Calculated properties

HSEsol run on WC-type NbN [P-6m2] finished: atomic volume = 10.5 A^3/atom; vs measured: volume = 10.44 Å³/atom (diffraction)
HSE06 hybrid DFT run on Ta2WC2Si [I4mm] finished: atomic volume = 13.3 A^3/atom
DFT (PBEsol) run on cubic Sr2VWO6 [#225] (remark: not the ground state) finished: atomic volume = 11.8 A^3/atom
DFT (PBEsol) run on cubic Ti3Sn [#221], +1.6% biaxial strain in the (001) plane finished: atomic volume = 17.4 A^3/atom